{"formula": "ZrTi3Se8", "sg": "C222", "xc": "PBE", "cell volume per atom [A^3/atom]": 24.0}
{"formula": "jacutingaite (Pt2HgSe3)", "experimental value": "Pt2HgSe3 (C2/m): volume 23.82 Å³/atom (diffraction)", "xc": "MACE-MPA-0 (machine-learned potential)", "cell volume per atom [A^3/atom]": 22.6}
{"formula": "TaWRh3Co3", "sg": "P-4m2", "xc": "PBEsol", "electronic DOS in a window of about ±0.2 eV centered on the Fermi energy [states/eV per atom]": 0.827, "spin polarization around the Fermi energy [%]": 2.76, "largest on-site spin moment [Bohr magnetons]": 0.081}
{"formula": "tetragonal Si2CGe", "sg": "I-42d, #122", "case": "+2% biaxial strain in the (001) plane", "xc": "GLLB-SC", "CBM effective mass [m0]": 0.27}
{"formula": "WMo3Se8", "sg": "Imm2", "case": "-0.8% biaxial strain in the (010) plane", "xc": "PBE+D3(BJ)", "lattice parameter a [Å]": 3.253, "cell parameter along the b axis [Å]": 25.56, "unit cell dimension c [Å]": 5.635, "volumetric mass density [g/cm^3]": 7.823, "average nearest-neighbor distance ⟨dNN⟩ [Å]": 2.524, "shortest center-to-vertex distance in the W coordination polyhedron [Å]": 2.525}
{"formula": "cubic CsRbSnI6", "sg": "F-43m, #216", "case": "+1.5% uniaxial strain along [111]", "xc": "PBEsol+D3(BJ)", "strain energy per atom [meV per atom]": 0.768, "uniaxial stress (tension positive) [GPa]": 0.425}
{"formula": "Ba2TiSnO6", "sg": "P4/mmm", "case": "at 2.5 GPa", "xc": "PET-MAD-S 1.6 (machine-learned potential)", "cell volume per atom [A^3/atom]": 13.3}
{"formula": "triclinic Ag5CrNi4O10", "sg": "P-1, #2", "xc": "PBE+U", "cell volume per atom [A^3/atom]": 11.3}
{"formula": "orthorhombic Zr", "sg": "Ibam, #72", "xc": "PET-MAD-S 1.6 (machine-learned potential)", "remark": "doubtful: it relaxed to a cell whose proportions differ from the given one's by over 8%", "energy relative to the body-centred cubic (bcc) structure [meV per atom]": -114.7}
{"formula": "SiTe2", "sg": "Ibam", "xc": "PBE+D3(BJ)", "frequency of the lowest Γ-point optical mode (negative values denote imaginary frequencies) [1/cm]": 51.83}
{"formula": "2H-LiNbS2", "experimental value": "a = 3.331, c = 12.9 Å", "xc": "PBEsol", "lattice parameter a [Å]": 3.330, "unit cell dimension c [Å]": 12.85, "volumetric mass density [g/cm^3]": 4.413, "average nearest-neighbor distance ⟨dNN⟩ [Å]": 2.491, "shortest center-to-vertex distance in the S coordination polyhedron [Å]": 2.477, "longest S bond length in the first coordination shell [Å]": 2.534}
{"formula": "wurtzite Si0.5Ge0.5", "sg": "P63mc, #186", "xc": "LDA", "cell volume per atom [A^3/atom]": 20.9}